1. Eu3Co6Ga2 [Im-3m]: PBE+U volume 17.0 Å³/atom
2. KFe$_{3}$Al$_{8}$O$_{17}$ [Cm]: PBE+U net magnetic moment μ 0.17 μB/atom
3. In$_{2}$GaAlAs$_{2}$P$_{2}$ [Pmm2]: LDA unit-cell edge length a 4.043 Å, lattice parameter b 8.091 Å, unit-cell edge length c 11.47 Å, mass per unit volume 4.764 g/cm^3, mean distance to the closest neighbouring atom 2.438 Å, smallest first-neighbour distance of aluminum 2.384 Å
4. InSb-IV [Cmcm]: MACE-MPA-0 (machine-learned potential) (remark: doubtful: it relaxed to a cell whose proportions differ from the given one's by over 8%) volume 29.4 Å³/atom; vs measured: InSb (F-43m): volume 33.98 Å³/atom (diffraction)
5. ordered Ge$_{0.2}$Si$_{0.8}$ [R3m], -0.75% equibiaxial strain in (0001): GFN1-xTB (tight binding) volume 22.2 Å³/atom
6. ordered AlAs$_{0.25}$Sb$_{0.75}$ [I$\bar{4}$2m], -2.4% equibiaxial strain in (001): PET-OMAD-S (machine-learned potential) strain energy E$_{s}$ 8.300 meV/atom, avg. in-plane stress (+ = tension) -2.033 GPa
7. Li$_{2}$TaNbO$_{6}$ [R3]: PBE directionally averaged hole effective mass (harmonic mean) 1.814 m₀
8. InAlSe3 [C2/m], +1.5% uniaxial strain along [100]: PBEsol maximum distance from In to its first-shell neighbors 2.702 Å, ⟨ε$_{⊥}$⟩ -0.530 %
9. YBi$_{2}$O$_{4}$Cl [P4/mmm], +0.75% equibiaxial strain in (110): PET-OMat-S+D3(BJ) (machine-learned potential) strain energy E$_{s}$ 0.904 meV/atom, avg. in-plane stress (+ = tension) 1.168 GPa
10. HfTi$_{5}$Si$_{6}$ [Pmmm], at 10 GPa: PBE electronic density of states near the Fermi level (within about 0.4 eV) 0.539 states/eV per atom
11. Sr$_{2}$HfSnO$_{6}$ [P4/m], at 4 GPa: PBEsol unit-cell edge length a 5.640 Å, unit-cell edge length c 4.114 Å, mass per unit volume 7.214 g/cm^3, mean distance to the closest neighbouring atom 2.150 Å, smallest first-neighbour distance of strontium 2.581 Å, maximum distance from Sr to its first-shell neighbors 2.820 Å
12. L12 MnZn3 [Pm-3m], spins ferromagnetic: r²SCAN net magnetic moment μ 0.80 μB/atom